Calculated properties

crystal	space group	case	functional	remark	result	lab value
Mg2HgZn3S6	P3m1	-	HSEsol	-	calculated band gap E_g 2.07 eV	-
InS	P63/mmc	-	HSE06+D3	without LO-TO splitting	highest optical phonon frequency at Γ 299 cm⁻¹	InS (Pnnm): highest zone-centre phonon 317.6 cm⁻¹ (single crystal, 300 K, Raman scattering)
CaAg3Ga	I4mm	-	optB88-vdW	-	electronic DOS in a window of about ±0.2 eV centered on the Fermi energy 0.422 states/eV per atom	-
ordered PtSi0.25Ge0.75	R3m	in the unit cell of Sn4SiGe3	v2-sregTM	doubtful: a control may not isolate what it is meant to, or may not be quite as described	electronic DOS in a window of about ±0.2 eV centered on the Fermi energy 0.290 states/eV per atom	-
Si2CN4	Aea2	[001], [100] shear strain component = +1.5%	HSE06	-	calculated band gap E_g 5.77 eV	-
Cd2ZnTe3	P3m1	-	PBEsol	without LO-TO splitting	highest optical phonon frequency at Γ 180 cm⁻¹	-
LaZnSi	P-6m2	under biaxial strain of +3% in the (0001) plane	HSE06	-	cell volume per atom 23.7 Å³ per atom	-
ordered Hf0.5Ti0.25Zr0.25N	P2/m	in the unit cell of Hf2TiNbN4	r²SCAN	-	dimensionless electron–phonon coupling λ_el-ph 0.806; electron mean free path at 300 K 4.046 nm	-
Ti3MoCu2	P4/mmm	-	PET-OMat-S (machine-learned potential)	-	formation energy -0.10 eV per atom	-
CsKS	R-3m	in the unit cell of CsKSe	LDA	-	calculated band gap E_g 1.85 eV	-
2H-WSe2	-	uniaxially strained by -2% along [0001]	HSE06+D3(BJ)	-	calculated direct band gap 1.896 eV	unstrained WSe2 (P63/mmc): smallest direct gap 1.69 eV (0 K, reflectance of the A exciton)
NaHfS2	R-3m	-	PET-MAD-S 1.6 (machine-learned potential)	-	polycrystalline shear modulus in the Voigt-Reuss-Hill approximation 38.13 GPa; Young's modulus (Voigt–Reuss–Hill average) 94.93 GPa; elastic modulus C11 132.4 GPa; elastic modulus C12 34.27 GPa; elastic modulus C13 36.13 GPa; elastic modulus C33 89.09 GPa	-
WAl	P4/nmm	-	OFR2	-	cell volume per atom 15.2 Å³ per atom	-
Zn3GaAlSe6	R3m	-	MACE-MPA-0 (machine-learned potential)	-	elastic modulus C11 70.87 GPa; elastic modulus C12 36.80 GPa; elastic modulus C13 9.23 GPa; elastic modulus C33 33.48 GPa; elastic modulus C44 -0.88 GPa	-
Ta2Pb	I4/mmm	under biaxial strain of -2.4% in the (110) plane	LDA	without LO-TO splitting	highest optical phonon frequency at Γ 180 cm⁻¹	-
GaAl5P6	P-4m2	-	PET-OMAD-S+D3(BJ) (machine-learned potential)	-	cell volume per atom 19.9 Å³ per atom	-
ordered Mg0.25Zn0.75Se0.25S0.5Te0.25	Amm2	-	PBEsol	-	bulk elastic modulus 61 GPa	-
ordered W0.5Mo0.5Se0.25S1.75	P1	-	rVV10	-	bulk elastic modulus 57 GPa	-
HgO2	Pa-3	under 5 GPa	r²SCAN	-	electronic DOS in a window of about ±0.4 eV centered on the Fermi energy 0.192 states/eV per atom	-
BeMgCd2Te2Se2	Cmm2	-	r²SCAN	-	electron effective mass 0.17 m_e	-
LiBiOSe	P4/nmm	-	r²SCAN+D3(BJ)	-	electron effective mass 0.27 m_e	-
Y2ZrP3	I4/mmm	under biaxial strain of +0.5% in the (001) plane	r²SCAN	without LO-TO splitting	highest optical phonon frequency at Γ 336 cm⁻¹	-
BaScAu2Ga2	P-3m1	-	HISS	-	calculated band gap E_g 0.00 eV	-
Zr8FeNi3	P422	-	PBEsol	-	cell volume per atom 17.7 Å³ per atom	-
PdNiGe2Si2	R-3m	-	HISS	-	calculated band gap E_g 0.00 eV	-
InGeSb	P63mc	-	PET-MAD-S 1.6 (machine-learned potential)	-	bulk elastic modulus 31 GPa	-
Al5P2As2Sb	I-4m2	-	PBEsol	-	θ_D^el 394.9 K	-
In2GaB6	R-3m	-	PBEsol	-	electronic DOS in a window of about ±0.2 eV centered on the Fermi energy 0.250 states/eV per atom	-
BaNi2P2	I4/mmm	under 1.5 GPa	PBEsol	-	calculated band gap E_g 0.00 eV	BaNi2P2 (I4/mmm) at ambient pressure: band gap 0 eV (a metal, no gap)
KMgCuS2	P2/c	[001], [010] shear strain component = +3%	r²SCAN	-	minimum optical phonon frequency ω_min at the Γ point (imaginary modes negative) 14.94 cm⁻¹; ε_∞ (isotropic average) 4.011; n_avg (long-wavelength limit, mean over directions) 2.003	-
In2Al3P2As3	R3m	-	r²SCAN	-	calculated direct band gap 1.364 eV	-
SnSi3Ge4	P3m1	-	PBEsol	without LO-TO splitting	highest optical phonon frequency at Γ 447 cm⁻¹	-